First-principles data

At the GGA-PBEsol level, Pb2Zn2KRb3 [Pm, No. 6] (-2.25% biaxial strain parallel to (001)) shows a computed band gap of 0.26 eV.
At the GGA-PBEsol level, MoV2CrO6 [R3, No. 146] (-2.4% biaxial strain parallel to (0001)) shows a volume of 9.3 Å³ per atom.
At the PET-OMat-S (machine-learned potential) level, Ge3Sc2Se3Te3 [R3m, No. 160] (remark: doubtful: it includes the strain energy of another functional's geometry) shows a formation energy of -0.67 eV per atom.
At the GGA-PBEsol level, TiMo3N4 [P2/m] shows a formation energy of -0.94 eV per atom.
At the r²SCAN level, magnesium hexafluorozirconate [P4/mmm, No. 123] (P4/mmm ordered phase, 67% dissimilar pairs) shows a volume of 16.2 Å³ per atom.
According to GGA-PBEsol, Sc2NaSbO6 [R3, No. 146] has a lowest optical phonon at the zone centre (negative if imaginary) of 147.7 cm⁻¹, a mean electronic relative permittivity of 4.155, a long-wavelength refractive index (mean over directions) of 2.038 and a birefringence (extraordinary less ordinary index) of -0.056.
At the DFT-LDA level, Sn2Zr2S7Se [P3m1] shows a hole mass (harmonic mean over directions) of 0.288 m_e.
According to HSE12s, BiGaBa6Sb [P-6, No. 174] has a density of states within about 0.2 eV of the Fermi level of 0.862 states/eV per atom.
According to r2SCAN+D3(BJ), C2Cl4N3P [Cmcm] (at 2 GPa) has a lowest optical phonon at the zone centre (negative if imaginary) of 44.02 cm⁻¹.
According to HSE, GaInP2 [P3m1, No. 156] (-1.5% biaxial strain parallel to (0001)) has a computed smallest direct gap of 1.499 eV and a hole mass (harmonic mean over directions) of 0.300 m_e. As measured, unstrained Ga0.5In0.5P (alloy, F-43m) has a band gap of 1.85 eV (direct).
According to BLYP, MgTa2O6 [P42/mnm] has a computed smallest direct gap of 3.016 eV. Experimentally, it has an optical gap of 4.28 eV (at an unstated temperature, from the absorption edge in transmission, on a single crystal).
At the HSE level, Au3Ni3Sc5Mg [Imm2, No. 44] shows a computed band gap of 0.00 eV.